DFT results

Compound, Space group, System, Functional, Remark, Result, expt.
MgZrO₃ (magnesium zirconium trioxide), R3̄c, -, DFT-PBEsol, -, mean atomic volume 12 Å3/atom, -
Be₄S₃O, P4̄3m, -, SevenNet-0 (machine-learned potential), -, mean atomic volume 12 Å3/atom, -
NbTa₂Mo, F4̄3m, -, rSCAN, -, E_form -0.1 eV atom⁻¹, -
ScHf₃Zr₂, P6̄2m, -, MACE-MPA-0 (machine-learned potential), -, lowest zone-center optical phonon frequency (negative if imaginary) 78.61 cm^-1, -
CdZn3SeS2Te, Cm, -, Stillinger-Weber (force field), -, bulk modulus B0 77 GPa, -
VZr₂TiN₄, Cmmm, in the HfZr₂TiN₄ lattice, DFT-r2SCAN, doubtful, DOS within ~0.2 eV of EF 0.298 states/eV per atom; DOS spin polarization near EF -52.74 %; highest spin moment of any atom 2.040 μ_B, -
ZrV2O4, Imma, -, DFT-r2SCAN, -, lowest zone-center optical phonon frequency (negative if imaginary) 35.35 cm^-1, -
LaN (lanthanum mononitride), P6₃/mmc, -, rSCAN, -, theoretical energy band gap 0.0 eV, -
NiAuIn, Imma, -, OFR2, -, mean atomic volume 18 Å3/atom, -
HgTe, F-43m, +2.4% biaxial strain in the (001) plane, Stillinger-Weber (force field), -, lowest zone-center optical phonon frequency (negative if imaginary) 166.8 cm^-1, -
MgBeSn2P2As2, P1, "+3% biaxial strain in the (001) plane, other dimensions held", DFT-PBEsol, without LO-TO splitting, highest Γ-point phonon frequency 484 cm^-1, -
SrCuNiZn₂, Cmcm, -, DFT-PBEsol, -, Debye temperature from elastic constants 248.7 K, -
B₃PN₂, Cmcm, -, DFT-r2SCAN, doubtful: it includes the strain energy of another functional's geometry, alloy formation enthalpy from the P63/mmc parent compounds BN and BP 287.3 meV atom⁻¹, -
Cs₂GeCl₅Br, I4mm, -, DFT-HSE06, -, theoretical energy band gap 3.1 eV, -
SnSe, Fmm2, at 1 GPa, DFT (LDA), -, mean atomic volume 26 Å3/atom, SnSe (Fm-3m) at ambient pressure: volume 27.27 Å³/atom (diffraction)
Hg₃NCl₃, Pm, -, DFT-PBEsol, -, mean atomic volume 24 Å3/atom, -
ordered Mg₀.₂₅Hg₀.₇₅Se₀.₂₅Te₀.₇₅, R3m, "(0001) biaxial strain, ε = +1.6%", DFT (LDA), -, mean atomic volume 33 Å3/atom, -
LaLuO3, P-6m2, -, DFT (LDA), -, hole conductivity effective mass (directional harmonic mean) 1.733 mₑ, -
Y₂Rh₃Cu, R3̄m, -, MACE-MPA-0 (machine-learned potential), -, G_VRH 39.78 GPa; Young's modulus (Voigt–Reuss–Hill average) 107.8 GPa; elastic constant C11 193.5 GPa; elastic constant C12 105.2 GPa; elastic constant C13 85.70 GPa; elastic constant C33 182.3 GPa, -
Na₂Ag₃F₄Br, Cm, -, DFT-r2SCAN, doubtful: the cell and its end members may not have kept one structure, alloy formation enthalpy from the I4/m parent compounds Ag₅F₄Br and Na₅F₄Br 4.652 meV atom⁻¹, -
BeAg2GeTe3Se, P1, +3% biaxial strain in the (001) plane, mTASK, -, theoretical minimum direct energy gap 1.272 eV, -
Rb₂MgCl₂Br₂, I4/mmm, -, DFT-r2SCAN, -, lattice constant a 5.031 Å; c lattice constant 17.03 Å; D_calc 3.281 g/cm3; mean distance to the closest neighbouring atom 2.831 Å, -
BaNiPF, P4/nmm, +1.6% biaxial strain in the (001) plane, HISS, -, theoretical energy band gap 0.0 eV, -
SrAgO2, P4/mmm, +1.6% uniaxial strain along [001], DFT-r2SCAN, -, lowest zone-center optical phonon frequency (negative if imaginary) 97.28 cm^-1, -
Y₃Co₂Ga, P4/mmm, "(001) biaxial strain, ε = -2.25%", DFT-HSE06, without LO-TO splitting, highest Γ-point phonon frequency 188 cm^-1, -
MgIn₂S₄ (magnesium thioindate), I4̄2m, in the MgIn₂Se₄ lattice, DFT-r2SCAN, -, lowest zone-center optical phonon frequency (negative if imaginary) 77.59 cm^-1; average ε∞ 4.629; isotropically averaged refractive index n(λ → ∞) 2.152, -
InGa₂AsSb₂, P3m1, "(0001) biaxial strain, ε = -3.6%", MS2, -, theoretical energy band gap 0.0 eV, -
CoNiB2, Pmn21, -, DFT-r2SCAN, -, mean atomic volume 8 Å3/atom, -
CsSrI₃ (cesium strontium iodide), Cmcm, -, DFT-r2SCAN, -, theoretical minimum direct energy gap 4.390 eV, -
ordered MgSn₀.₅Ge₀.₅N₂, I4̄, -, DFT-PBEsol, -, mean atomic volume 13 Å3/atom, -
ordered Hf₀.₅Zr₀.₅Ag, P4mm, -, DFT-r2SCAN, without LO-TO splitting, highest Γ-point phonon frequency 196 cm^-1, -
Ca2AuBi, Fm-3m, -0.75% biaxial strain in the (001) plane, PET-OMat-S (machine-learned potential), -, lowest zone-center optical phonon frequency (negative if imaginary) 41.03 cm^-1, -